1. Nb in Im-3m: revPBE density of states within about 0.2 eV of the Fermi energy 1.483 states/eV per atom, ⟨v_F⟩ 5.720 10⁵ m/s
2. rock-salt TiC in Fm-3m, #225, uniaxially strained by -1% along [111]: PW91 density of states within about 0.2 eV of the Fermi energy 0.146 states/eV per atom
3. rhombohedral CaGeO3 in R-3c, #167: HSE06@PBE theoretical E_g^dir 4.667 eV
4. Sn3PbTe4 in Pm-3m: DFT (PBEsol) volumetric mass density 7.052 g cm⁻³, average nearest-neighbour interatomic distance 3.162 angstrom, unit-cell edge length a 6.323 angstrom, mean bond length at the Pb site for 6-fold coordination 3.162 angstrom, mean bond length at the Sn site for 6-fold coordination 3.162 angstrom
5. gamma-MoC in P-6m2, +1.5% uniaxial strain along [11-20]: r2SCAN meta-GGA density of states within about 0.2 eV of the Fermi energy 0.199 states/eV per atom, ⟨v_F⟩ 5.759 10⁵ m/s, direction-averaged Drude plasma frequency 4.157 eV, (ρλ)_avg over directions 17.25 10⁻¹⁶ Ω m², strain energy E_s 3.999 meV per atom, uniaxial stress σ (positive in tension) 7.993 GPa
6. Pt in Fm-3m, at 5 GPa: PET-OMAD-S (machine-learned potential) isotropic shear modulus μ (Hill approximation) 46.44 GPa, VRH-averaged elastic modulus E 132.3 GPa, elastic constant C11 328.9 GPa, elastic constant C12 273.6 GPa, elastic constant C44 65.71 GPa, polycrystalline Poisson's ratio ν (Hill average) 0.424 [experiment: Pt (Fm-3m) at ambient pressure: Young's modulus = 172 GPa (in tension), C11 = 346.7 GPa (single crystal, 300 K), C44 = 76.5 GPa (single crystal, 300 K), Poisson's ratio = 0.39; Pt (fcc, Fm-3m) at ambient pressure: shear modulus = 61 GPa (commercial purity), C12 = 254 GPa]
7. cubic AlP3N4 in P-43m, #215: vdW-DF V/N 12.9 A^3/atom
8. cubic ZnTe, biaxial ε_∥ = -1.5%, (001) plane: HSE06 hybrid DFT theoretical E_g^dir 2.297 eV [experiment: unstrained ZnTe (sphalerite, F-43m): band gap = 2.2 eV]
9. ZrTaC2 in P4/mmm: r2SCAN meta-GGA e-ph resistivity at room temperature (I ∥ ab) 22.86 μΩ-cm, phonon contribution to the c-axis resistivity at room temperature 16.63 μΩ-cm, electron-phonon coupling constant λ 0.722, electron MFP at room temperature 5.446 nm
10. tetragonal ordered Al0.5Ga0.5N in P-4m2, #115: MACE-MPA-0 (machine-learned potential) ΔH_f -0.99 eV per atom
11. chalcopyrite ZnSnAs2 in I-42d, #122: DFT-LDA V/N 24.6 A^3/atom [experiment: volume = 25.04 Å³/atom (diffraction)]
12. BN in F-43m, +1% biaxial strain in the (001) plane: SevenNet-l3i5 (machine-learned potential) strain energy E_s 2.601 meV per atom, half-trace of the in-plane stress tensor (compression negative) 6.961 GPa
13. MgInAlO4 in R3m: DFT (PBEsol) zero-frequency electronic refractive index (directional average) 1.908, optical birefringence (extraordinary minus ordinary) -0.090
14. cubic NbVIr6 in Fm-3m, #225: r2SCAN meta-GGA (remark: doubtful: it includes the strain energy of another functional's geometry) ΔH_f -0.56 eV per atom
15. rock-salt SrO in Fm-3m, +1.5% biaxial strain in the (001) plane: DFT (PBEsol) m_e* 0.51 m_0 [experiment: unstrained SrO (Fm-3m): electron mass = 0.77 m_e (polaron, Hall mobility)]
16. fcc Li: DFT (PBE) V/N 20.3 A^3/atom [experiment: volume = 21.35 Å³/atom (diffraction)]